wolframite-type ScTaO4 by r²SCAN+rVV10 -> electron effective mass for density of states calculations 5.42 m₀, hole DOS mass 7.64 m₀, minimum energy separation to the next conduction band for states near the CBM 0.00 eV, effective electron mass m_n* in the direction of lowest mass 2.02 m₀, maximum directional electron effective mass 2.76 m₀, energy separation between the CBM and the opposite-spin conduction band edge 0.00 eV
CaMoO3 (Pnma) by hybrid DFT (HSE06) -> ΔH_f -2.4 eV per atom; vs observed: formation enthalpy = -296 kcal/mol (298 K)
CaB6 (Pm-3m) by DFT (PBEsol) -> G-modulus 84 GPa, elastic modulus (E) 213 GPa; vs observed: Young's modulus = 451 GPa (CaB6 type)
Ba3MoN4 (Pbca) by DFT (r2SCAN) -> G-modulus 22 GPa, elastic modulus (E) 56 GPa
orthorhombic BiVO4(010) by band alignment (HSE06, as a correction to r²SCAN) -> HSE06 conduction band offset relative to cubic SiC -0.03 eV, E_v(cubic SiC) − E_v at the HSE06 level 1.72 eV, lowest carrier injection barrier from cubic-phase SiC calculated with HSE06 for the lowest-energy facet -0.03 eV
ScCd3 (P6_3/mmc) by DFT (r2SCAN) -> mass per unit volume 7.53 g cm⁻³, energy above the lowest-energy combination of other phases -26 meV per atom, cohesive energy E_c 2.06 eV per atom, N(E_F) 0.56 per eV per atom
cubic perovskite BaBiO3(110) by r²SCAN+rVV10 -> surface energy per unit area 0.7 J m⁻²
Na3AgO2 (Ibam) by DFT (r2SCAN) -> V/N 14 Å3/atom; vs observed: volume = 14.74 Å³/atom (diffraction)